When B2 YRh is calculated with RPBE, the mean density of states in a window of roughly ±0.4 eV centred on E_F is 0.452 states/eV per atom.

We ran LDA on a 2D sheet of 2H-LaBr2 in P63/mmc, #194 (2 monolayers) and found that its mean density of states in a window of roughly ±0.2 eV centred on E_F is 1.457 states/eV per atom.

When a Zr_Ta center in TaVO5 in Pnma, #62 (substitution level 1/4) is calculated with SCAN (remark: doubtful), the net μ_spin per cell is 1 μ_B.

As measured, SiO2 (amorphous) has an ionisation energy of 9.4 eV. When the (1 1 0) surface plane of orthorhombic tridymite (SiO2) in C2221, #20 (thickness t = 4.4 Å) is calculated with PBE+D3(BJ), the VBM depth below vacuum is 8.3 eV.

When the (10-10) surface of Pb3SeTe2 in P-3m1 (7.8 Å film) is calculated with LDA (remark: doubtful: it includes the strain energy of another functional's geometry), the surface energy σ is 0.5 J/m2.

When a Ga_Si center (site 2 of 3) in GeSi3O8 in Pmmm, #47 (substitution level 1/12) is calculated with PBEsol, the lattice parameter along the a axis is 2.752 Å, the b is 6.055 Å, the cell length c is 6.043 Å, the mean dopant–neighbour distance over the 6 closest atoms is 1.929 Å and the atomic volume change ΔΩ/Ω_0 is 1.702 %.

We ran r²SCAN on SrPbTi2O6 in Fm-3m, #225 and found that its formation energy per atom is -3.0 eV atom⁻¹.

In the lab, Sc (P63/mmc) shows a Young's modulus of 78 GPa (polycrystal, 298 K). In the lab, Sc (α, hcp, P63/mmc) shows a shear modulus of 29.4 GPa (300 K). When fcc Sc is calculated with LDA, the mean density of states in a window of roughly ±0.4 eV centred on E_F is 1.679 states/eV per atom, the G_Hill is 27.18 GPa, the Young's modulus (Voigt–Reuss–Hill average) is 70.68 GPa, the elastic constant C11 is 80.32 GPa, the elastic constant C12 is 48.23 GPa and the elastic constant C44 is 38.69 GPa.

When a neutral Si vacancy in FeB-type HfSi in Pnma (32-atom cell) is calculated with PBEsol, the mean density of states in a window of roughly ±0.4 eV centred on E_F is 0.404 states/eV per atom.

Experiment gives Bi2Te3 (R-3m) an electron affinity of 5.2 eV. When a 2D sheet of Bi2Te3 in R-3m, #166 (1 ML) is calculated with HSE06@PBE, the conduction band minimum below the vacuum level is 4.1 eV.

When the (11-20) surface of WMoC in P3m1 (4.6 Å film) is calculated with PBEsol, the mean density of states in a window of roughly ±0.2 eV centred on E_F is 0.932 states/eV per atom.

We ran PBE+D3(BJ) on a 2D sheet of TiSnS4 in P2/m, #10 (1 ML) and found that its mean nearest-neighbour distance is 2.473 Å, its thickness d from the bottommost to the topmost atom is 2.921 Å, its lattice parameter along the a axis is 3.519 Å and its b is 6.227 Å.

Experiment gives ScCd3 (P63/mmc) a = 6.33, c = 4.853 Å (diffraction). When ScCd3 in P63/mmc, #194 is calculated with r²SCAN, the lattice parameter along the a axis is 6.351 Å and the cell length c is 4.843 Å.

We ran optB88-vdW on PtPdTe2Se2 in Pm, #6 and found that its lowest ω_opt(Γ) (< 0 if imaginary) is 77.52 1/cm.

We ran PBE on Ge substituting for Al in CdInAlO4 in R3m (1 in 4) and found that its calculated maximum bandgap in the neighbourhood of the Fermi energy is 0.746 eV and its calculated HOMO-LUMO gap is 0.000 eV.

When an In_Cd center in CdHgSeTe in P3m1, #156 (substitution level 1/9) is calculated with r²SCAN, the lattice parameter along the a axis is 4.529 Å, the cell length c is 7.346 Å, the mean dopant–neighbour distance over the 4 closest atoms is 2.759 Å and the atomic volume change ΔΩ/Ω_0 is 0.790 %.

When a neutral V_O center (site 4 of 6) in Ga4SnSiO10 in Amm2, #38 (simulation box of 48 atoms) is calculated with HSE06@PBE, the calculated maximum bandgap in the neighbourhood of the Fermi energy is 2.504 eV and the calculated HOMO-LUMO gap is 2.504 eV.

When the (1 1 0) surface plane of Mn2ZnAl in P4/mmm, #123 (thickness t = 3.8 Å) is calculated with PBEsol, the mean density of states in a window of roughly ±0.2 eV centred on E_F is 1.050 states/eV per atom, the spin polarization near the Fermi level is -49.21 % and the largest local magnetic moment (spin contribution) is 3.275 μ_B.

When a 2D sheet of MoSeS is calculated with r²SCAN, the WF is 5.6 eV.

When Na6ZnGe2 in C2/m, #12 is calculated with r2SCAN+D3(BJ), the mean density of states in a window of roughly ±0.2 eV centred on E_F is 0.043 states/eV per atom.

We ran PBEsol on the (0 0 1) surface plane of scrutinyite-type SnO2 (thickness t = 10.5 Å) and found that its surface energy σ is 1.6 J/m2.

When AlVO4 in I-4m2, #119 is calculated with HSE06, the calculated bandgap energy is 1.6 eV.

We ran PBEsol on Hf3CN2 in Immm (remark: doubtful: it includes the strain energy of another functional's geometry) and found that its formation energy per atom is -1.8 eV atom⁻¹.

When PdAu2Ag in P2/m, #10 is calculated with PBEsol, the bulk modulus B_0 is 168 GPa.